Al₃Cu₈Ba (I4₁/amd, no. 141)
functional: a learned potential, on a structure that the potential relaxed and DFT didn't
mean atomic volume of the structure optimised with a machine-learned potential and not with DFT: 15.21 Å^3/atom
MLIP formation energy (MLIP-relaxed structure, no DFT relaxation): -0.098 eV per atom
ML-potential decomposition energy (negative if stable, structure relaxed by the potential and not by DFT): 90 meV/atom

Re₇W (Fm3̄m, no. 225)
functional: DFT (r2SCAN)
magnetization M: 0.00 μ_B/atom

MoNbTiN₃ (R3, no. 146)
functional: DFT (r2SCAN)
G: 245 GPa
Young's modulus (Y): 591 GPa

CuAlPO₄F (P1̄, no. 2)
functional: hybrid DFT (HSE06)
theoretical smallest direct gap: 4.18 eV

Zr2O (I41/amd), (100) surface
functional: DFT (r2SCAN)
work function: 3.19 eV

Au₁₇CoZr₃₆C₁₈ (Amm2, no. 38)
functional: DFT (r2SCAN)
average volume per atom: 16.9 Å^3/atom

BaSrLaFe2O6F (P4/nmm)
functional: r2SCAN+U
theoretical smallest direct gap: 2.75 eV

(100) AlTm₃O₆ surface (P2₁/c, no. 14)
functional: DFT (r2SCAN)
surface formation energy: 1.57 J m⁻²

Bi₂Pt₃Rh₂Sb₄ (P3̄m1, no. 164)
functional: r2SCAN+D3
E_form: -0.36 eV per atom

PbS (P63/mmc)
functional: rev-vdW-DF2
mass per unit volume: 7.43 g/cm³
energy above the convex hull of competing phases: 34 meV/atom
measured: PbS (cubic, Fm-3m): density 7.6 g/cm³ (298 K)

HfAl2 (Cmmm), (311) surface
functional: DFT (r2SCAN)
surface formation energy: 1.66 J m⁻²

CuCl₂ (copper(II) chloride) (Pnnm, no. 58)
functional: HSE06+D3
theoretical smallest direct gap: 2.92 eV
mass per unit volume: 3.51 g/cm³
energy above the convex hull of competing phases: 7 meV/atom
measured: CuCl2 (monoclinic, C2/m): density 3.4 g/cm³ (298 K)

rock-salt yttrium monotelluride
functional: r2SCAN+rVV10
G: 27 GPa
Young's modulus (Y): 71 GPa

BaLa9As8SeS (Cm)
functional: r2SCAN+rVV10
G: 42 GPa
Young's modulus (Y): 105 GPa

MgCs₇Te₅F₂₃ (P1̄, no. 2)
functional: r2SCAN+rVV10
E_form: -2.58 eV per atom

NiCo₄MnMg₃ (Imma, no. 74)
functional: DFT (r2SCAN)
mass per unit volume: 5.68 g/cm³
energy above the convex hull of competing phases: 79 meV/atom
cohesive energy (E_coh): 3.56 eV per atom
total DOS at the Fermi energy: 0.54 per eV per atom

ZnCd₂MgS₄ (I4̄, no. 82)
functional: DFT (r2SCAN)
high-frequency dielectric constant ε_∞ (r2SCAN): 4.97

Ga₃CuCe₂ (P6/mmm, no. 191)
functional: DFT (r2SCAN)
average volume per atom: 22.2 Å^3/atom

Ca4YO5 (I4/mmm)
functional: DFT (r2SCAN)
average volume per atom: 13.7 Å^3/atom

Au2SiS3 (P-1)
functional: DFT (r2SCAN)
mass per unit volume: 5.24 g/cm³
energy above the convex hull of competing phases: 29 meV/atom
cohesive energy (E_coh): 3.80 eV per atom

Ba₂NI (R3̄m, no. 166)
functional: r2SCAN+rVV10
average volume per atom: 31.3 Å^3/atom

Sn₃NiCu₂S₈ (R3̄m, no. 166)
functional: r2SCAN+rVV10
largest atom-resolved magnetic moment: 1.40 Bohr magnetons
J_s: 0.00 T
min(E_non-FM) − E_FM: -27 meV per magnetic atom

MgHfPtZn (F-43m)
functional: DFT (r2SCAN)
E_form: -0.58 eV per atom

AlTaO₄ (aluminum tantalate) (P2/c, no. 13)
functional: hybrid DFT (HSE06)
magnetization M: 0.00 μ_B/atom

(101̄3) Re₄ZrY surface (P6₃mc, no. 186)
functional: DFT (r2SCAN)
surface formation energy: 2.69 J m⁻²

Ni₆YSi₆ (P4̄b2, no. 117)
functional: DFT (r2SCAN)
E_form: -0.66 eV per atom

SmBe2Si2 (I4/mmm), (105) surface
functional: DFT (r2SCAN)
surface formation energy: 1.03 J m⁻²

PbGe₇O₁₆ (C2, no. 5), spin-restricted
functional: hybrid DFT (HSE06)
E_form: -1.52 eV per atom

CeB₂C₂ (P4/mbm, no. 127)
functional: DFT (r2SCAN)
largest atom-resolved magnetic moment: 0.80 Bohr magnetons
J_s: 0.00 T
Fermi-level spin polarization magnitude: 0.00 %
min(E_non-FM) − E_FM: -8 meV per magnetic atom
measured: ordered moment 1.5 μB (for Ce, 4.7 K, neutron powder diffraction)

(211) Zr₃Se surface (P4₂/n, no. 86)
functional: DFT (r2SCAN)
surface formation energy: 1.46 J m⁻²

Be₂CaP₂ (P3̄m1, no. 164)
functional: DFT (r2SCAN)
mass per unit volume: 2.49 g/cm³
cohesive energy (E_coh): 4.15 eV per atom

W₂Nb₃Si₃C (P4/mmm, no. 123)
functional: r2SCAN+rVV10
average volume per atom: 14.3 Å^3/atom